## trigonal SrInSiH (No. 156)
GGA-PBEsol results
remark: doubtful
static k value: 24.4

## cubic TaIrGe (No. 216), -1% equibiaxial strain in (110)
r²SCAN results
static k value: 23.7

## Rb2TeO4 (I4/mmm)
r²SCAN results
remark: doubtful: two programs disagree under PBEsol
static k value: 14.4

## rhombohedral CdCN$_{2}$ (cadmium cyanamide) (No. 166), shear strain of +1.2% between the [11$\bar{2}$0] and [1$\bar{1}$00] directions
GGA-PBEsol results
static k value: 11.7

## orthorhombic RbHS (rubidium hydrosulfide) (No. 63), P = 1.5 GPa
GGA-PBEsol results
static k value: 5.9

## tetragonal PoGa$_{2}$S$_{4}$ (No. 87)
r2SCAN+D3(BJ) results
static k value: 12.8

## cubic Mg$_{6}$HfO$_{8}$ (No. 225)
r2SCAN+D3(BJ) results
static k value: 11.1

## rhombohedral Cs$_{3}$Rb$_{2}$CuSb$_{2}$ (No. 166)
r²SCAN results
static k value: 12.6

## monoclinic ScTaO$_{4}$ (scandium tantalate) (No. 12)
r²SCAN results
static k value: 16.6

## monoclinic Li$_{2}$ZnBr$_{3}$Cl (No. 8)
GGA-PBEsol results
static k value: 5.2

## cubic FrCsAgGaCl$_{6}$ (No. 216)
r²SCAN results
static k value: 9.7

## monoclinic Lu$_{3}$AgO$_{6}$ (No. 10)
GGA-PBEsol results
remark: doubtful
static k value: 23.0

## tetragonal SrZnSi$_{2}$N$_{4}$ (No. 82)
GGA-PBEsol results
static k value: 15.2

## tetragonal SnF$_{4}$ (tin(IV) fluoride) (No. 109)
GGA-PBEsol results
static k value: 9.4

## orthorhombic Mg$_{2}$SO (No. 65)
LDA results
static k value: 6.7

## gamma-Ge3N4 (Fd-3m)
GGA-PBEsol results
static k value: 15.7
experiment: Ge3N4 (phase not stated): static permittivity = 6.5 (film)

## tetragonal Ti$_{3}$Pt$_{3}$Ge$_{2}$Pb (No. 119)
GGA-PBEsol results
remark: doubtful
static k value: 26.1

## tetragonal lead tungstate, C2/c starting geometry
GGA-PBEsol results
static k value: 22.7
experiment: static permittivity = 21.4 (ceramic, microwave frequency)

## CaMg2PAs (Cm)
r²SCAN results
static k value: 13.7

## CsRbHOCl (P1)
GAM results
static k value: 7.4

## Cs2Na2Mg4SbAs3 (I4mm)
GGA-PBEsol results
remark: doubtful
static k value: 13.7

## trigonal CaAs$_{2}$O$_{6}$ (No. 162)
GGA-PBEsol results
static k value: 10.5

## trigonal InGa$_{4}$AlP$_{6}$ (No. 156)
GGA-PBEsol results
remark: doubtful
static k value: 12.6

## monoclinic Ba$_{2}$LaNbO$_{6}$ (No. 12), uniaxially strained by +2% along [010], zero transverse strain
r2SCAN+D3(BJ) results
static k value: 58.1
experiment: unstrained Ba2LaNbO6 (C2/m): static permittivity = 45 (Hakki-Coleman resonator)

## Cs3RbK2Au3Cl3 (Cm, #8)
GGA-PBEsol results
static k value: 6.4

## CaCu2Se2 (P-3m1)
GGA-PBEsol results
remark: doubtful
static k value: 15.3

## cubic Cs$_{2}$NaGaH$_{6}$ (No. 225), lattice parameters set to Cs$_{2}$NaInH$_{6}$ values
LDA results
remark: doubtful
static k value: 12.8

## orthorhombic SnGe$_{3}$C$_{4}$ (No. 38)
SOGGA11 results
static k value: 12.3

## chalcopyrite silver aluminum sulfide (No. 122), P = 1 GPa
r²SCAN results
static k value: 7.5

## cubic Sr$_{2}$RuH$_{6}$ (No. 225), +1% equibiaxial strain in (001)
GGA-PBEsol results
static k value: 10.9

## monoclinic Si$_{2}$SO$_{3}$ (No. 5)
r²SCAN results
static k value: 4.7

## Ca2SSe (P4/mmm)
GGA-PBEsol results
static k value: 12.4